First-principles data

Experiment gives GaN (P63mc) a shear modulus of 123 GPa (isotropic average of measured elastic constants), a Young's modulus of 308 GPa (single crystal), a C11 of 390 GPa (298 K), a C12 of 145 GPa (298 K) and a C13 of 106 GPa (single crystal, 300 K). We ran DFT-LDA on hexagonal GaN and found that its G_VRH is 111.4 GPa, its isotropic Young's modulus in the Voigt–Reuss–Hill (VRH) scheme is 281.7 GPa, its elastic constant C11 is 360.3 GPa, its elastic constant C12 is 135.3 GPa and its elastic constant C13 is 98.72 GPa.